PBEsol+DMFT gives MnRhCoGe [F-43m] a computed band gap Eg of 0.00 eV. PBEsol predicts that YScInN3 [Imm2] (+1.5% uniaxial strain along [001], other dimensions held) has a directional harmonic mean hole mass ⟨1/mh*⟩⁻¹ of 0.521 m_0, an energy difference ΔE with respect to the unstrained lattice of 2.741 meV per atom and a uniaxial stress (+ tensile, − compressive) of 4.797 GPa. r2SCAN gives Ta2Ni3 [P4/nmm] a formation enthalpy of -0.28 eV/atom. PBEsol gives RuRhNiCu [Cmm2] a mean atomic volume of 12.5 A^3/atom. PBEsol predicts that TaNb5C6 [R32] (-0.5% equibiaxial strain in (0001)) has a mean atomic volume of 12.8 A^3/atom. r2SCAN gives Au3Zn [Immm] a N(E) within ~0.2 eV of EF of 0.254 states/eV per atom and an avg. Fermi velocity vF of 11.41 10⁵ m/s. PBEsol+DMFT predicts that Ru6Al [R-3] has a largest long-lived d-shell local moment in the paramagnetic state of 0.197 μB, a maximum instantaneous local moment of a d shell of 1.594 μB and a quasiparticle mass renormalization of 1.286. PET-MAD-S 1.6+D3(BJ) (machine-learned potential) gives Fr3HBr2 [P-3m1] a bulk modulus of 12 GPa. SOGGA gives WMo2Se4Te2 [P3m1] (ε_[11-20] = +3.6%, uniaxial) an electron effective mass m* of 0.63 m_0. HSE06 predicts that NbWMo2Rh2 [Imm2] has a computed band gap Eg of 0.00 eV. LDA gives GaBN2 [P-6m2] (remark: doubtful: it relaxed to a cell whose proportions differ from the given one's by over 8%) a computed band gap Eg of 1.22 eV. PBEsol+DMFT gives LaRuOsSi2 [I-4m2] a largest long-lived d-shell local moment in the paramagnetic state of 0.024 μB, a maximum instantaneous local moment of a d shell of 1.429 μB and a quasiparticle mass renormalization of 1.037. LDA gives Na2InBiI6 [R3] (-1% equibiaxial strain in (0001)) a computed band gap Eg of 1.63 eV. GFN1-xTB (tight binding) predicts that AgCu2I4 [P-42m] has a lowest Γ-point phonon frequency excluding acoustic modes (imaginary reported as negative) of 45.81 cm-1. PBEsol gives CuAuSn [I4/mmm] ((001) plane strained biaxially by +3%, remaining dimensions unchanged) a N(E) within ~0.2 eV of EF of 0.320 states/eV per atom, an energy difference ΔE with respect to the unstrained lattice of 19.40 meV per atom and an average in-plane normal stress (+ tensile, − compressive) of 5.329 GPa. HSE06+D3 predicts that C5H14ClN3 [P2_1/c] (pressurized to 6 GPa) has a cell parameter a of 6.545 Å, a lattice parameter b of 11.56 Å, a c-axis lattice parameter of 9.398 Å, a ρ_calc of 1.600 g/cm³, a mean nearest-neighbor separation of 1.150 Å and a shortest bond length from Cl to its first coordination sphere of 2.047 Å. In the lab, C5H14ClN3 (P21/c) shows a = 6.969 Å (120 K, X-ray diffraction, on the paper's own axes). LAK predicts that WNb2S6 [P-6m2] has a N(E) within ~0.2 eV of EF of 0.587 states/eV per atom. r2SCAN predicts that CdO [P4_2/mmc] has a N(E) within ~0.2 eV of EF of 0.088 states/eV per atom. B1WC gives YCuS2 [R-3m] a computed lowest direct bandgap of 3.602 eV. LAK gives SrB2PbO6 [R-3] (remark: doubtful: it includes the strain energy of another functional's geometry) a formation enthalpy of -2.39 eV/atom. WC gives L12 Fe3Pt [Pm-3m] (120° spin structure) a net spin moment of 0.00 Bohr magnetons per atom. In experiments on Fe0.75Pt0.25 (Pm-3m), the saturation moment per atom is 2.15 μB. PBEsol predicts that Mo16AgAu [C2/m] has a mean atomic volume of 15.6 A^3/atom. HSE06 gives Hg2BeTe3 [I4/mmm] a computed band gap Eg of 0.00 eV. OFR2 gives Fe3C [R-3c] (parallel spins) a N(E) within ~0.2 eV of EF of 0.811 states/eV per atom, a spin polarization near the Fermi level of -38.97 % and a highest spin magnetic moment among all atomic sites of 2.107 μB.